First-principles data

alpha-MnS | PET-OMat-S (machine-learned potential) (remark: not the ground state; without LO-TO splitting) | highest Γ-point phonon frequency: 259 cm⁻¹ [lab value: highest zone-centre phonon = 185 cm⁻¹ (rock salt, infrared reflectance)]
Sn2SSe, sheet | DFT (PBEsol) (remark: without LO-TO splitting) | highest Γ-point phonon frequency: 272 cm⁻¹
MoIr3 [Pm-3m] | MACE-MPA-0 (machine-learned potential) (remark: without LO-TO splitting) | highest Γ-point phonon frequency: 145 cm⁻¹
TiSnPt2S8 [C2/m, no. 12] | GFN1-xTB (tight binding) (remark: doubtful: it relaxed to a cell whose proportions differ from the given one's by over 8%; without LO-TO splitting) | highest Γ-point phonon frequency: 359 cm⁻¹
MgZnO2 [Cm] | DFT (PBEsol) (remark: without LO-TO splitting) | highest Γ-point phonon frequency: 540 cm⁻¹
Ir2Pd2GeSi [P3m1, no. 156] | PET-OMat-S (machine-learned potential) (remark: without LO-TO splitting) | highest Γ-point phonon frequency: 334 cm⁻¹
famatinite-type Ga3AlAs4, +1.5% biaxial strain parallel to (100) | rev-vdW-DF2 (remark: without LO-TO splitting) | highest Γ-point phonon frequency: 342 cm⁻¹
TiHfSi [P6_3/mmc, no. 194] | DFT (PBEsol) (remark: without LO-TO splitting) | highest Γ-point phonon frequency: 350 cm⁻¹
MoP [P-6m2, no. 187], -2.4% [0001] uniaxial strain | DFT (PBEsol) (remark: without LO-TO splitting) | highest Γ-point phonon frequency: 424 cm⁻¹ [lab value: unstrained MoP (P-6m2): highest zone-centre phonon = 409 cm⁻¹ (single crystal, Raman at room temperature)]
Ti6SeS5 [P-6m2, no. 187] | PET-OMat-S (machine-learned potential) (remark: without LO-TO splitting) | highest Γ-point phonon frequency: 374 cm⁻¹
pyrite-type CdS2, +2% [111] uniaxial strain | DFT (PBEsol) (remark: without LO-TO splitting) | highest Γ-point phonon frequency: 487 cm⁻¹
Ge2TeSe [Pmc2_1, no. 26], -1.2% biaxial strain parallel to (001) | rVV10 (remark: without LO-TO splitting) | highest Γ-point phonon frequency: 191 cm⁻¹
MgNbC2 [P4/mmm] | DFT (PBEsol) (remark: without LO-TO splitting) | highest Γ-point phonon frequency: 594 cm⁻¹
Hg2SeTe [P3m1, no. 156], lattice fixed to that of Cd2SeTe | DFT (PBE) (remark: without LO-TO splitting) | highest Γ-point phonon frequency: 158 cm⁻¹
MoSi2-type OsAl2, -1.6% biaxial strain parallel to (001) | DFT (PBEsol) (remark: without LO-TO splitting) | highest Γ-point phonon frequency: 468 cm⁻¹
Si2GeSn [P3m1, no. 156], +2% (0001) biaxial strain, out-of-plane dimension fixed | GFN1-xTB (tight binding) (remark: without LO-TO splitting) | highest Γ-point phonon frequency: 358 cm⁻¹